First-principles data

r2SCAN+rVV10 gives LiNbRb2S4 (Fddd) a mean atomic volume of 28.8 Å^3/atom. Measurements on LiNbRb2S4 (P-1) find a volume of 27.91 Å³/atom (diffraction).